Calculated properties

Task: estimate the SevenNet-l3i5 (machine-learned potential) result for cubic CsLiTa₂O₆ (Fm-3m).
Answer: atomic volume 13.3 Å³ per atom

Q: What does rVV10 give for GaN (P63/mmc)?
A: The atomic volume is 16.0 Å³ per atom.
Measurements on GaN (P63mc) find a volume of 11.52 Å³/atom (diffraction).